Cu-Au-Sn compound Cu₃Au₂Sn (C2/m)
functional: r²SCAN
cell volume per atom: 16 Å^3/atom

Ti-Co-Pt-Ga compound TiCoPtGa (I4̄m2), 4 GPa
functional: r²SCAN
cell volume per atom: 13 Å^3/atom

sodium mercury indium telluride (Na₃Hg₂In₃Te₈) (P4̄)
functional: r²SCAN+SOC
cell volume per atom: 38 Å^3/atom

Cd-Rh compound CdRh₂ (Fd3̄m)
functional: PET-OMat-S (machine-learned potential)
cell volume per atom: 17 Å^3/atom

barium gold oxide (BaAuO₂) (C2/m)
functional: DFT-LDA
cell volume per atom: 17 Å^3/atom

wurtzite CdS (P6₃mc), under uniaxial strain of -0.5% in the [11̄00] direction
functional: PET-OMat-S (machine-learned potential)
cell volume per atom: 26 Å^3/atom
experiment: unstrained CdS (P63mc): volume = 25.12 Å³/atom (diffraction)

hafnium nitride (Hf₄N) (Pm3̄m)
functional: DFT-LDA
cell volume per atom: 17 Å^3/atom

yttrium nickel silicide (YNi₄Si) (Cmmm)
functional: GGA-PBEsol
cell volume per atom: 13 Å^3/atom

ordered NbAs₀.₇₅P₀.₂₅ (C2)
functional: GGA-PBEsol
cell volume per atom: 17 Å^3/atom

Au-Sn-Bi compound AuSnBi (F4̄3m)
functional: HSE
cell volume per atom: 27 Å^3/atom

In2AlP3 (Imm2)
functional: PET-OMAD-S (machine-learned potential)
cell volume per atom: 24 Å^3/atom

ordered TaAs₀.₇₅P₁.₂₅ (P1)
functional: GGA-PBEsol
cell volume per atom: 16 Å^3/atom

Te₂AsPCl₂ (Pm)
functional: rVV10
cell volume per atom: 27 Å^3/atom

Cs₂H₂S (C2/c)
functional: GGA-PBEsol
cell volume per atom: 26 Å^3/atom

thallium copper sulfide (TlCuS) (P4/nmm)
functional: rVV10
cell volume per atom: 22 Å^3/atom

Al₃BAs₄ (Pmm2)
functional: HSE
cell volume per atom: 20 Å^3/atom